TaSbV2O10 (P4), neutral Sb-on-V antisite, 28-atom cell
functional: PBE
computed largest eigenvalue gap in the neighborhood of the Fermi level: 1.962 eV
computed gap between the highest occupied and lowest unoccupied levels: 1.962 eV

omeiite (OsAs2) (Pnnm), at a (010) biaxial strain of +0.5%
functional: HSE06
computed largest eigenvalue gap in the neighborhood of the Fermi level: 1.297 eV
computed gap between the highest occupied and lowest unoccupied levels: 1.297 eV
experiment: unstrained OsAs2 (Pnnm): band gap = 0.9 eV (powder, 300 K, optical reflectance)

NbVMoO8 (Cm), F substituting for O (F_O) (site 5 of 8), 6.25% F doping
functional: rSCAN
computed largest eigenvalue gap in the neighborhood of the Fermi level: 1.578 eV
computed gap between the highest occupied and lowest unoccupied levels: 0.576 eV

WMo3S7Te (P3m1)
functional: PBE+D3(BJ)
computed largest eigenvalue gap in the neighborhood of the Fermi level: 0.374 eV
computed gap between the highest occupied and lowest unoccupied levels: 0.374 eV

ScAl2N3 (P3m1), neutral Sc-site vacancy (V_Sc), 24-atom host supercell
functional: HSEsol
computed largest eigenvalue gap in the neighborhood of the Fermi level: 1.247 eV
computed gap between the highest occupied and lowest unoccupied levels: 0.900 eV
M_tot per cell: 1 μB
max. atomic spin moment m_s: 0.552 μB

W3MoSe7Te (Cm), neutral Se-site vacancy (V_Se) (site 3 of 7), 24-atom host supercell
functional: r2SCAN0
computed largest eigenvalue gap in the neighborhood of the Fermi level: 1.694 eV
computed gap between the highest occupied and lowest unoccupied levels: 1.694 eV

HfSiC2 (P63mc), neutral H interstitial, under +0.8% of biaxial strain in the (0001) plane (on the ordered crystal's own axes), 32-atom cell
functional: HSE06
computed largest eigenvalue gap in the neighborhood of the Fermi level: 1.709 eV
computed gap between the highest occupied and lowest unoccupied levels: 0.000 eV

CuPt-ordered In0.5Al0.5P
functional: PBE
computed largest eigenvalue gap in the neighborhood of the Fermi level: 1.395 eV
computed gap between the highest occupied and lowest unoccupied levels: 1.395 eV
experiment: In0.5Al0.5P (alloy, F-43m): smallest direct gap = 2.69 eV (film, 5 K)

Ca2Be4As3P (P1), neutral P antisite on the As site (P_As) (site 3 of 3), 50-atom host supercell
functional: HSE06@PBE
computed largest eigenvalue gap in the neighborhood of the Fermi level: 1.452 eV
computed gap between the highest occupied and lowest unoccupied levels: 1.452 eV

rocksalt KCl, Se substituting for Cl (Se_Cl), 1/16 substitution
functional: PBEsol
computed largest eigenvalue gap in the neighborhood of the Fermi level: 3.765 eV
computed gap between the highest occupied and lowest unoccupied levels: 0.000 eV
experiment: undoped KCl (NaCl type, Fm-3m): band gap = 8.5 eV

Li2VAlO4 (Pmmn)
functional: PBE
computed largest eigenvalue gap in the neighborhood of the Fermi level: 2.319 eV
computed gap between the highest occupied and lowest unoccupied levels: 0.158 eV

WSSe (P-6m2), neutral W-on-S antisite, 24-atom cell
functional: LDA
remark: doubtful: the moment doesn't fit the electron count, so bands are partly filled on this k-mesh
computed largest eigenvalue gap in the neighborhood of the Fermi level: 0.315 eV
computed gap between the highest occupied and lowest unoccupied levels: 0.000 eV
experiment: WSSe (P3m1): optical gap = 1.9 eV (film, 1 layer, 0 K, photoluminescence)

C5Si (P3m1), +0.75% biaxial strain in the (0001) plane ({111} of the parent cubic lattice)
functional: r2SCAN
computed largest eigenvalue gap in the neighborhood of the Fermi level: 1.571 eV
computed gap between the highest occupied and lowest unoccupied levels: 1.571 eV

InGa2Al3N6 (P1), Si substituting for Ga (site 2 of 2), 1 in 4
functional: PBE+D3(BJ)
computed largest eigenvalue gap in the neighborhood of the Fermi level: 1.650 eV
computed gap between the highest occupied and lowest unoccupied levels: 0.000 eV

Mg2Zn4S3Se3 (P3m1), Al substituting for Zn (Al_Zn) (site 2 of 4), 1/12 substitution
functional: LDA
computed largest eigenvalue gap in the neighborhood of the Fermi level: 1.178 eV
computed gap between the highest occupied and lowest unoccupied levels: 0.000 eV

ZnSiN2 (R3m), neutral Zn vacancy, 28-atom cell
functional: PBE0
remark: doubtful
computed largest eigenvalue gap in the neighborhood of the Fermi level: 1.859 eV
M_tot per cell: 1.999 μB

ordered Sc0.5Al0.5N (P-6m2), neutral N-site vacancy (V_N) (next to 2 Al and 3 Sc), 48-atom host supercell
functional: LDA
remark: doubtful: the moment doesn't fit the electron count, so bands are partly filled on this k-mesh
computed largest eigenvalue gap in the neighborhood of the Fermi level: 1.200 eV
computed gap between the highest occupied and lowest unoccupied levels: 0.000 eV

wurtzite MgO, neutral Mg self-interstitial (Mg_i), 36-atom host supercell
functional: PBE0
computed largest eigenvalue gap in the neighborhood of the Fermi level: 4.386 eV
computed gap between the highest occupied and lowest unoccupied levels: 0.000 eV
experiment: undoped MgO (Fm-3m): band gap = 7.8 eV (direct)

ordered CdTe0.5Se0.5 (P-4m2), vanadium substituting for Cd, 1/16 substitution
functional: HSEsol
computed largest eigenvalue gap in the neighborhood of the Fermi level: 0.811 eV
computed gap between the highest occupied and lowest unoccupied levels: 0.398 eV
M_tot per cell: 3 μB
max. atomic spin moment m_s: 2.199 μB

wurtzite CdTe, neutral H in an interstitial position (H_i), 36-atom host supercell
functional: PBEsol
computed largest eigenvalue gap in the neighborhood of the Fermi level: 0.624 eV
computed gap between the highest occupied and lowest unoccupied levels: 0.000 eV
experiment: CdTe (P63mc): band gap = 1.47 eV (film, UV-Vis absorption)

HgAl2S4 (Fd-3m)
functional: r2SCAN0
computed largest eigenvalue gap in the neighborhood of the Fermi level: 3.200 eV
computed gap between the highest occupied and lowest unoccupied levels: 3.200 eV

wurtzite Si0.5Ge0.5, P substituting for Ge (P_Ge), 1/24 substitution
functional: PBE
computed largest eigenvalue gap in the neighborhood of the Fermi level: 0.295 eV
computed gap between the highest occupied and lowest unoccupied levels: 0.000 eV
experiment: Si0.5Ge0.5 (alloy, amorphous): optical gap = 1.43 eV (film, hydrogenated a-Si,Ge:H, about 50 at.% Ge, magnetron sputtered, Tauc plot)

ZnGeN2 (R-3m), neutral Ge antisite on the Zn site (Ge_Zn), 28-atom host supercell
functional: PBE
computed largest eigenvalue gap in the neighborhood of the Fermi level: 0.405 eV
computed gap between the highest occupied and lowest unoccupied levels: 0.405 eV
experiment: undoped ZnGeN2 (Pna21): band gap = 3.3 eV (approximate value)

WMoSe2Te2 (P-6m2), As substituting for Se (As_Se), 1/8 substitution
functional: rev-vdW-DF2
computed largest eigenvalue gap in the neighborhood of the Fermi level: 0.398 eV
computed gap between the highest occupied and lowest unoccupied levels: 0.000 eV